Compound  Symmetry  System  Method  Remark  Result  experimental value
orthorhombic Al6Ir3Co3Ta4  Fmm2  Fmm2 chemical order, 50% hetero-pairs  PBEsol+DMFT  -  calculated band gap 0.00 eV  -
tetragonal CuAg2Co  P4/mmm  -  PBEsol+DMFT  -  calculated band gap 0.00 eV  -
tetragonal MnCd4Se4Te  I-4  -  r²SCANh  -  calculated band gap 1.49 eV  -
Cu2GaAlSe4  Aem2  +3.6% biaxial strain in the (001) plane  SG4  -  energy relative to the unstrained cell 11.90 meV/atom; mean in-plane stress, positive in tension 2.425 GPa  -
monoclinic SO3  P2_1/c  -  mBEEF  -  hole mass (harmonic mean over directions) 3.693 m_e; median energy of the optical transitions 11.54 eV  -
trigonal NiSr3Sb2O9  P-3m1  -  DFT-HSE06  -  net magnetic moment 0.13 μB/atom  -
orthorhombic MnCrSb2O8  Cmmm  -  DFT (LDA)  -  density of states within about 0.4 eV of the Fermi level 0.255 states/eV per atom; spin polarisation near the Fermi level 51.52 %; largest spin moment on one atom 3.330 μB  -
cubic Ag3SO4F  P-43m  -  SevenNet-0 (machine-learned potential)  -  longitudinal speed of sound in a polycrystal 3.193 km/s; transverse speed of sound in a polycrystal 0.640 km/s; elastic Debye temperature 88.92 K  -
tetragonal Co2Zr2Y  I4/mmm  -  MACE-MPA-0 (machine-learned potential)  -  bulk modulus 105 GPa  -
trigonal InCdKCl6  P312  -  DD-r²SCANH  -  calculated band gap 6.91 eV  -
monoclinic InSn2AgTe4  P2/m  +3% biaxial strain parallel to (100)  DFT-r2SCAN  -  density of states within about 0.2 eV of the Fermi level 0.365 states/eV per atom; energy relative to the unstrained cell 9.877 meV/atom; mean in-plane stress, positive in tension 1.810 GPa  -
BaCr2O4  Imma  -  DFT-PBEsol  not the ground state  volume 13.0 Å³/atom  BaCr2O4 (Pmmn): volume = 13.37 Å³/atom (diffraction)
monoclinic HgCd2S2Te  Cm  -  TASK  -  calculated band gap 1.22 eV  -
tetragonal BiLa2As  P4/mmm  under an applied pressure of 1.5 GPa  SCAN+rVV10  -  volume 31.9 Å³/atom  -
Ta6GaSi  P-6m2  -  PET-OMAD-S (machine-learned potential)  -  formation energy -0.13 eV/atom  -
monoclinic PtNbS2Se2  Pm  under an applied pressure of 4 GPa  HSE06+D3(BJ)  -  density of states within about 0.2 eV of the Fermi level 0.291 states/eV per atom  -
orthorhombic Ni5B2  Cmmm  -  SevenNet-0 (machine-learned potential)  -  lowest optical phonon at the zone centre (negative if imaginary) 121.4 cm⁻¹  -
tetragonal Sc4Sb2PS  P4/mmm  -  PET-OMAD-S (machine-learned potential)  -  lowest optical phonon at the zone centre (negative if imaginary) 65.51 cm⁻¹  -
trigonal Sn2Sb2Te5  P-3m1  -  DFT-HSE06  -  calculated band gap 0.49 eV  -
Pd12AuGe3  P4/mmm  on the lattice of Pd12AuSn3  DFT-r2SCAN  -  mean distance to the nearest neighbour 2.740 Å; mean distance from the Ge site to its 12 nearest neighbours 2.812 Å  -
rhombohedral COTe  R3m  +2% uniaxial deformation along [11-20]  optB88-vdW  doubtful  hole mass (harmonic mean over directions) 1.505 m_e  -
tetragonal Ni2CeP2  I4/mmm  -1.6% biaxial strain parallel to (100)  DFT-HSE06  doubtful: the average over energy may be far from the value at the Fermi level itself, and can even change the other way  density of states within about 0.2 eV of the Fermi level 0.254 states/eV per atom  -
GaAlP2  P3m1  -2% biaxial strain in the (0001) plane  DFT (LDA)  -  mean electron effective mass 0.27 m_e  -
β-PbO2  P42/mnm  +1% biaxial strain in the (110) plane, other dimensions held  HSE12s  -  calculated band gap 0.00 eV  unstrained PbO2 (β, P42/mnm): optical gap = 1.7 eV